DFT results

Q: What does r2SCAN give for Lu5In3 in P63/mcm?
A: The cohesive energy is 4.05 eV per atom.

Q: What does RPBE give for NiSO4 in Cmcm?
A: The calculated least direct gap is 1.40 eV.

Q: What does vdW-DF3-opt2 give for B2 zirconium cobalt in Pm-3m, cubic?
A: The formation energy is -0.32 eV per atom.
Experimentally, ZrCo (Pm-3m) has a formation enthalpy of -71.6 kJ/mol (298 K, direct synthesis calorimetry).

Q: What does HSE06, corrected for spin-orbit coupling give for Bi2O5Sr2 in Pnma, orthorhombic?
A: The calculated least direct gap is 3.29 eV.

Q: What does vdW-DF-cx give for δ-AsNaSe2?
A: The formation energy is -0.52 eV per atom.

Q: What does optB86b-vdW give for B2 FeTi?
A: The lattice constant a is 2.930 Å.
Measurements on it find a = 2.97 Å (A2, probably ordered as B2 type).

Task: estimate the r2SCAN result for Cu12S13Sb4 tetrahedrite.
Answer: volume 18.9 Å³ per atom
In the lab, Cu12S13Sb4 (I-43m) shows a volume of 19.00 Å³/atom (295 K, diffraction).

Q: What does r²SCAN+rVV10 give for A15 vanadium-gallium in Pm-3n, cubic?
A: The volume is 13.8 Å³ per atom.

Task: estimate the vdW-DF3-opt2 result for Al in Fm-3m.
Answer: isotropic shear modulus 28.3 GPa, isotropic Young's modulus 75.6 GPa, isotropic Poisson's ratio 0.336, elastic constant C11 111 GPa, elastic constant C12 59.8 GPa and elastic constant C13 59.8 GPa
In the lab, Al (Fm-3m) shows a shear modulus of 25 GPa, a Young's modulus of 70 GPa (thin rod), a Poisson's ratio of 0.345 (293 K, isotropic aggregate), a C11 of 107 GPa (face-centred cubic, literature experiment) and a C12 of 61.3 GPa (cubic, single crystal, 298 K).

Q: What does revPBE+D3 give for AsS4Tl3 fangite (remark: D3 may have made this false)?
A: The formation energy is -0.37 eV per atom.

Q: What does r²SCAN, corrected for spin-orbit coupling give for silver orthoperiodate in R-3c, rhombohedral?
A: The formation energy is -0.26 eV per atom.

Task: estimate the HSE06 result for BiO12Pb3V3 in Cc, monoclinic.
Answer: calculated band gap 3.85 eV